Crystal; Space group; System; Theory; Remark; Result; observed
Ni₂Cu₂InSb; P-6m2, hexagonal; -; DFT-HSE06; -; calculated electronic band gap 0.00 eV; -
1T-tantalum ditelluride; P-3m1, trigonal; -; r2SCAN+rVV10; -; atomic volume 27.5 Å³/atom; TaTe2 (C2/m): volume = 26.32 Å³/atom (diffraction)
FeCo₃Pd; P-1, triclinic; uniaxial strain ε = +0.5% along [010]; DFT-r2SCAN; -; "density of states N(E) averaged over approximately EF ± 0.4 eV 0.794 states/eV per atom; spin polarisation of the electronic states near the Fermi level -68.59 %; maximum local spin moment 2.971 μB"; -
C₆H₆N₄O₂; P-1, triclinic; under 2 GPa; HSE06+D3; -; calculated Eg^dir 3.930 eV; -
Zr6GeBi2; P-62c; -; DFT-r2SCAN; -; atomic volume 22.8 Å³/atom; -
Co3Zn4; R-3m; -; DFT-PBEsol; doubtful: the cells may differ in a second way, such as a distortion that only some of them made, so their differences needn't come from the stated change; "single-crystal elastic constant C33 261.7 GPa; single-crystal elastic constant C44 30.54 GPa"; -
MgTi₂O₄; Fd-3m, cubic; uniaxial strain ε = -1.2% along [111]; GFN1-xTB (tight binding); -; atomic volume 9.2 Å³/atom; -
YGeTaO₆; P4₂nm, tetragonal; -; DFT (LDA); -; calculated Eg^dir 2.511 eV; -
Pb₄SnSe₅; R-3m, rhombohedral; under 4.5 GPa; GW (G₀W₀@r2SCAN); doubtful: the gap is so narrow that the bands may be crossed or inverted; calculated electronic band gap 0.07 eV; -
Ta₆PtAl; Pm-3, cubic; using the V₆PtAl cell parameters; DFT (LDA); -; calculated electronic band gap 0.00 eV; -
ZnZrF6; P-31c; -; DFT-HSE06; -; calculated electronic band gap 8.50 eV; -
Ba₃P₂O₂S₆; P-3m1, trigonal; -; evGW0@r2SCAN; -; calculated Eg^dir 4.077 eV; -
Ni₃AgSn₂Sb; Cm, monoclinic; under 12 GPa; DFT-r2SCAN; -; "maximum first-shell Ni–neighbour separation r_max 2.733 angstrom; relative volume change -8.479 %"; -
magnesium metasilicate; P2₁/c, monoclinic; (100)-plane biaxial strain: +1%; DFT-r2SCAN; -; "total energy per atom referenced to zero strain 1.198 meV/atom; avg. in-plane stress (+ = tension) 1.775 GPa; hole effective mass (harmonic mean over directions) 6.328 m₀"; -
Ag₃GaTe₄; I-42m, tetragonal; -; DFT-HSE06; -; atomic volume 31.0 Å³/atom; -
Zr2Ti3Ge4; P21/c; +0.8% biaxial strain in the (001) plane; DFT-r2SCAN; -; "unit-cell parameter a 7.005 angstrom; length of lattice vector b 6.990 angstrom; length of lattice vector c 6.761 angstrom; volumetric mass density 6.586 g/cm^3; mean nearest-neighbor separation 2.610 angstrom; distance from germanium to the closest atom in its first coordination shell 2.554 angstrom"; -
In2Si2O7; C2/m; +1.6% uniaxial strain along [001]; DD-PBE0; -; calculated Eg^dir 5.939 eV; -
ZnMg₅Se₄Te₂; P3m1, trigonal; -; DFT-HSE06; -; E_f -1.17 eV/atom; -
stillwellite-type lead borophosphate; -; -; DFT (LDA); -; hole effective mass (harmonic mean over directions) 1.754 m₀; -
CN₂OS₂; P2₁2₁2₁, orthorhombic; -; N12-SX; -; calculated electronic band gap 3.16 eV; -
Nb2Rh2InSb; I-42d; -; rev-vdW-DF2; doubtful: it includes the strain energy of another functional's geometry; E_f -0.33 eV/atom; -
Mo₂CdC; R3m, rhombohedral; -; PET-OMAD-S (machine-learned potential); -; atomic volume 14.2 Å³/atom; -
ordered SnS₁.₅Se₀.₅; P3m1, trigonal; -; rev-vdW-DF2; -; atomic volume 23.9 Å³/atom; -
C₅H₇N₃O₃; P2₁/c, monoclinic; under 6 GPa; SevenNet-0+D3(BJ) (machine-learned potential); without LO-TO splitting; ω_max(Γ) 3124 1/cm; -
AgCu₄S₄; P-3m1, trigonal; -; DFT-r2SCAN; -; E_f -0.26 eV/atom; -
Y4AlP5; I4/m; -; DFT-PBEsol; -; density of states N(E) averaged over approximately EF ± 0.2 eV 0.120 states/eV per atom; -
Pb₃CdTe₄; R-3m, rhombohedral; -; DFT-r2SCAN; -; "unit-cell parameter a 4.540 angstrom; length of lattice vector c 44.45 angstrom; volumetric mass density 7.814 g/cm^3; mean nearest-neighbor separation 3.187 angstrom"; -
Pb₄SnS₃Se₂; I4/mmm, tetragonal; -; AM05; -; atomic volume 26.7 Å³/atom; -
Pb3F4Br2; P-3m1; -; DFT-PBEsol; -; "isotropic shear modulus μ (Hill approximation) 8.58 GPa; E_VRH 22.16 GPa; single-crystal elastic constant C11 47.98 GPa; single-crystal elastic constant C12 18.30 GPa; single-crystal elastic constant C13 9.38 GPa"; -
Y3Ni4Pb4; Immm; -; r2SCAN+rVV10; -; density of states N(E) averaged over approximately EF ± 0.4 eV 0.635 states/eV per atom; -
BaAgIn₆; P4/mmm, tetragonal; -; PET-MAD-S 1.6 (machine-learned potential); -; E_f -0.37 eV/atom; -
AuAg₂Te₂; C2/m, monoclinic; (010)-plane biaxial strain: +2.4%; DFT-PBEsol; -; atomic volume 23.9 Å³/atom; -